First-principles data

cubic InMg₃O (Pm3̄m); mBEEF; atomic volume: 16 Å3/atom
cubic Ce₂S₃O (Pn3̄m); GGA-PBEsol; atomic volume: 20 Å3/atom
diamond (carbon); r²SCAN; atomic volume: 6 Å3/atom; vs lab value: volume = 5.67 Å³/atom (303 K, diffraction)
CsCuCdS2 (Cmme); vdW-DF2; atomic volume: 30 Å3/atom
tetragonal Ga₄PdNiCo₄Ir₂Mn₄ (I4̄2m); r²SCAN; atomic volume: 13 Å3/atom
rhombohedral MoW₃Ta₃ (R3m); MACE-MPA-0 (machine-learned potential); atomic volume: 17 Å3/atom
tetragonal Ti₂Cd₂TlCs₃O₈ (P4̄); HSE; atomic volume: 20 Å3/atom
BeZnCd2SeTe3 (Cm); HSE; atomic volume: 29 Å3/atom
HfLi4Hg (C2/m); r²SCAN; atomic volume: 19 Å3/atom
Sc3AsSe2 (C2/m); HSE03; atomic volume: 20 Å3/atom
monoclinic Ni₅Pt₂Co₂ (C2/m); PET-OMat-S (machine-learned potential); atomic volume: 12 Å3/atom
monoclinic AgScF₄ (P2₁/c); GGA-PBEsol; atomic volume: 14 Å3/atom
monoclinic AgPt₄ (C2/m); r²SCAN; atomic volume: 16 Å3/atom
Y2CoS (P21/m); r²SCAN; atomic volume: 21 Å3/atom
orthorhombic Ga₃Ti₄ (Cmmm); HSE; atomic volume: 16 Å3/atom
tetragonal Ni₂TiSc (P4/mmm); MACE-MPA-0 (machine-learned potential); atomic volume: 15 Å3/atom